Pb₃Ti₂SiO₉ (No. 123); GGA-PBEsol; a-axis lattice constant: 3.882 Å; c: 11.42 Å; D_calc: 8.581 g cm⁻³; mean nearest-neighbour (NN) spacing: 2.047 Å; shortest bond length from Si to its first coordination sphere: 1.731 Å; d_max from Si to its first coordination shell: 1.941 Å
PbBeSSe (No. 25); GGA-PBEsol (remark: doubtful); D(E) averaged from about 0.2 eV below to about 0.2 eV above EF: 0.070 states/eV per atom
CaAg (No. 63); PBE+D3(BJ); cell volume per atom: 25.7 Å3/atom; vs lab value: volume = 27.22 Å³/atom (diffraction)
Ba2LaNbS6 (C2/m), +0.8% biaxial strain in the (001) plane; WC; hole effective mass mh* harmonically averaged over directions: 1.304 m0
orthorhombic tridymite (silica) (No. 20); HSE; computed direct band gap: 7.312 eV; vs lab value: SiO2 (P42/mnm): optical gap = 8.75 eV (single crystal, 290 K, optical absorption threshold)
NaAg₃I₄ (No. 215), +1.5% biaxial strain in the (001) plane; r²SCAN; hole effective mass mh* harmonically averaged over directions: 0.634 m0
zinc-blende Si₀.₅Ge₀.₅, +2% uniaxial strain along [111]; r²SCAN; hole effective mass mh* harmonically averaged over directions: 0.156 m0; E(ε) − E(0): 4.567 meV/atom; uniaxial stress (+ tensile, − compressive): 3.465 GPa
rutile germanium dioxide (No. 136), +2% uniaxial strain along [001]; rSCAN (remark: without LO-TO splitting); highest phonon wavenumber at q = 0 (without LO–TO splitting): 867 cm^-1; vs lab value: unstrained GeO2 (rutile-type, P42/mnm): highest zone-centre phonon = 873 cm⁻¹ (300 K, micro-Raman spectroscopy)
CsLi3S2 (P-3m1); GGA-PBE; elastic modulus C13: 4.95 GPa; elastic modulus C33: 8.94 GPa; elastic modulus C44: 3.92 GPa; Voigt-Reuss-Hill Poisson ratio ν_VRH: 0.312; vL (polycrystal): 2.544 km s⁻¹; vt (polycrystal): 1.330 km s⁻¹
ZnSnBr₆, 2D sheet, +4% biaxial strain in its plane; RPBE+D3 (remark: doubtful: the differences between the cells may be largely numerical noise or rounding); electron effective mass m*: 1.27 m0
HgCd₂S₂Se (No. 156), -1.6% biaxial strain in the (0001) plane; LAK; E(ε) − E(0): 4.244 meV/atom; mean in-plane stress σ∥ (positive = tensile): -1.467 GPa
Bi₂TiWO₈ (No. 5); RPBE; hole effective mass mh* harmonically averaged over directions: 0.702 m0
CdZnSSe (No. 25); GW (G0W0@PBE); computed bandgap: 1.62 eV; vs lab value: Cd0.5Zn0.5S0.5Se0.5 (wurtzite, P63mc): band gap = 2.43 eV (film, 300 K, optical transmission)
cubic strontium manganite; PET-OMat-S (machine-learned potential); cell volume per atom: 11.7 Å3/atom; vs lab value: SrMnO3 (P63/mmc): volume = 11.64 Å³/atom (diffraction)
KLiNb2O6 (R3); GGA-PBE; cell volume per atom: 15.6 Å3/atom
Ni₂Ta₂O₇ (No. 46); PBE+U; a-axis lattice constant: 7.253 Å; unit-cell edge length b: 10.76 Å; c: 7.554 Å
HfNb₇N₈ (No. 65); r²SCAN; cell volume per atom: 10.9 Å3/atom
HfW₂TaSi₄ (No. 6); DFT-LDA; computed bandgap: 0.00 eV
ordered Hg₀.₂₅Zn₀.₇₅S (No. 156), +1.5% biaxial strain in the (0001) plane, other dimensions held; GGA-PBE (remark: doubtful); ε(0): 12.4
SiCO₄ (No. 20), at 10 GPa; SevenNet-l3i5 (machine-learned potential); cell volume per atom: 9.2 Å3/atom
8H-silicon carbide (No. 186), -1.5% uniaxial strain along [0001]; r²SCAN; electron effective mass m*: 0.38 m0; vs lab value: unstrained SiC (α, wurtzite, P63mc): electron mass = 0.6 m_e
rock-salt yttrium monosulfide (No. 225); r2SCAN+rVV10; computed bandgap: 0.00 eV; vs lab value: band gap = 0 eV (a metal, no gap)
PbSrRu2O6 (Imm2); SevenNet-0 (machine-learned potential); cell volume per atom: 12.6 Å3/atom
K₂Te (potassium telluride) (No. 225); PET-MAD-S 1.6 (machine-learned potential); cell volume per atom: 45.2 Å3/atom; vs lab value: volume = 45.15 Å³/atom (diffraction)